{"compound": "RhAl3S6", "space_group": "R-3", "system": "+0.8% uniaxial strain along [0001]", "method": "DFT-PBEsol", "computed bandgap energy [eV]": 0.99}
{"compound": "Ti4N3", "space_group": "Cmmm", "method": "DFT-HSE06", "average DOS within approximately ±0.2 eV of the Fermi level [states/eV per atom]": 0.396}
{"compound": "YNbO4", "space_group": "P2/c, monoclinic", "expt.": "YNbO4 (C2/c): volume = 12.36 Å³/atom (diffraction)", "method": "SOGGA", "volume [Å^3/atom]": 11.9}
{"compound": "Nb2IrPt5", "space_group": "I4/mmm, tetragonal", "system": "-1% uniaxial strain along [100]", "method": "DFT-HSE06", "remark": "without LO-TO splitting", "ω_max(Γ) [cm^-1]": 179}
{"compound": "A15 V3Ir", "space_group": "Pm-3n, cubic", "expt.": "band gap = 0 eV (A15, a metal, no gap)", "method": "DFT-HSE06", "computed bandgap energy [eV]": 0.00}
{"compound": "CuAgZnGeS4", "space_group": "I-4, tetragonal", "system": "+1.12% shear strain between [110] and [001]", "method": "DFT-r2SCAN", "strain energy Es [meV atom⁻¹]": 0.284, "τ [GPa]": 0.410}
{"compound": "AlGeP", "space_group": "P3m1, trigonal", "method": "DFT-PBEsol", "bulk modulus B0 [GPa]": 80}
{"compound": "CrB-type YSi", "space_group": "Cmcm", "system": "+3% biaxial strain in the (100) plane", "expt.": "YSi (Cmcm): a = 4.25, c = 3.83 Å (on the paper's own axes); unstrained YSi (Bf, Cmcm): density = 4.5 g/cm³", "method": "DFT-r2SCAN", "cell parameter a [Å]": 4.209, "b [Å]": 10.88, "lattice parameter c [Å]": 3.953, "mass per unit volume [g/cm³]": 4.292, "avg. NN distance rNN [Å]": 2.768, "distance from silicon to the closest atom in its first coordination shell [Å]": 2.563}
{"compound": "MgVSi", "space_group": "P4/nmm, tetragonal", "system": "at 4 GPa", "method": "DFT-PBEsol", "remark": "without LO-TO splitting", "ω_max(Γ) [cm^-1]": 384}
{"compound": "CsLiSnS2", "space_group": "C2/m, monoclinic", "method": "DFT-r2SCAN", "average bond length from Cs to its 8 closest atoms [Å]": 3.754}
{"compound": "ordered AlTlS0.5Se1.5", "space_group": "P3m1, trigonal", "system": "-3% biaxial strain in the (0001) plane", "method": "DFT-PBEsol", "volume [Å^3/atom]": 21.5}
{"compound": "ZnScTlSSe3", "space_group": "P1, triclinic", "method": "DFT-r2SCAN", "remark": "without LO-TO splitting", "ω_max(Γ) [cm^-1]": 338}
{"compound": "NiPt5Fe2", "space_group": "I4/mmm, tetragonal", "method": "EAM (force field)", "remark": "without LO-TO splitting", "ω_max(Γ) [cm^-1]": 221}
{"compound": "A15 Cr3Pt", "space_group": "Pm-3n, cubic", "system": "at 3 GPa", "expt.": "Cr3Pt (Pm-3n) at ambient pressure: volume = 13.08 Å³/atom (diffraction)", "method": "DFT-PBEsol", "volume [Å^3/atom]": 12.2}
{"compound": "YRhPdIn", "space_group": "F-43m, cubic", "method": "DFT-PBEsol", "bulk modulus B0 [GPa]": 131}
{"compound": "C15 TiCo2", "space_group": "Fd-3m", "method": "DFT-HSE06", "lowest Γ-point phonon frequency excluding acoustic modes (imaginary reported as negative) [cm^-1]": -77.63}
{"compound": "InGaAl2Sb4", "space_group": "Pmm2", "method": "DFT-r2SCAN", "hole effective mass (harmonic mean over directions) [mₑ]": 0.138}
{"compound": "TiAs2S6", "space_group": "R3, rhombohedral", "method": "DFT (LDA)", "remark": "without LO-TO splitting", "ω_max(Γ) [cm^-1]": 396}
{"compound": "YScSb2O8", "space_group": "I-4m2, tetragonal", "method": "DFT-PBEsol", "volume [Å^3/atom]": 13.7}
{"compound": "ordered KAuSe0.5Te0.25S0.25", "space_group": "Imm2, orthorhombic", "method": "vdW-DF3-opt1", "remark": "doubtful: it relaxed to a cell whose proportions differ from the given one's by over 8%", "formation enthalpy [eV per atom]": -0.71}
{"compound": "AgGa2SbSe2", "space_group": "I-4m2, tetragonal", "method": "PET-MAD-S 1.6 (machine-learned potential)", "remark": "without LO-TO splitting", "ω_max(Γ) [cm^-1]": 237}
{"compound": "ordered Mg0.75Hg0.25S", "space_group": "P-43m, cubic", "method": "DFT (LDA)", "electron effective mass m* [mₑ]": 0.19}
{"compound": "Ca2CdTeO6", "space_group": "Fm-3m, cubic", "method": "r2SCAN+rVV10", "remark": "doubtful: it includes the strain energy of another functional's geometry", "formation enthalpy [eV per atom]": -2.07}
{"compound": "In3NAsSb", "space_group": "P3m1, trigonal", "system": "-0.5% uniaxial strain along [1-100]", "method": "DFT-PBEsol", "remark": "doubtful", "electron-phonon coupling strength λ": 0.428, "electron MFP at room temperature [nm]": 5.780}